Computed values

compound & symmetry & case & functional & theoretical smallest direct gap [eV] & experimental value \\
\hline
sinoite (Si2N2O) & - & - & HSE06@PBE & 6.604 & - \\
Ga3PAs2 & Imm2, No. 44 & - & RPBE+D3 & 0.757 & - \\
Ga2AlAs2Sb & Imm2, No. 44 & (010) face, 4.1 Å film & HSEsol & 1.785 & - \\
wurtzite GaP & P6_3mc, No. 186 & (10-10) face, 6.6 Å film & HSE06@PBE & 2.390 & GaP (P63mc): band gap 2.19 eV (nanostructure, film, 10 K, photoluminescence excitation) \\
stishovite (SiO2) & P4_2/mnm, No. 136 & (110) face, 11.8 Å film & LDA & 3.826 & bulk SiO2 (P42/mnm): optical gap 8.75 eV (single crystal, 290 K, optical absorption threshold) \\
In2SeS & P63mc & sheet, 3 layers & MS2 & 1.285 & - \\
YScN2 & - & (110) film, about 10 Å thick ({100} on the underlying cubic axes), with Ga for the outermost Y & HSE & 0.933 & - \\
Sn2PtS2Se4 & Cm & - & GGA-PBE & 0.943 & - \\
LiGaAsI & R3m & - & HSE06@PBE & 1.238 & - \\
InN & - & (10-10) film, about 12 Å thick, with Al for the outermost In & GGA-PBEsol & 0.475 & - \\
ordered Cd0.5Hg0.5S & R3m, No. 160 & - & LAK & 0.840 & - \\
ordered In0.4Al0.6P0.6As0.4 & R3m, No. 160 & (11-20) face, 4.0 Å film & revPBE+D3(BJ) & 2.174 & - \\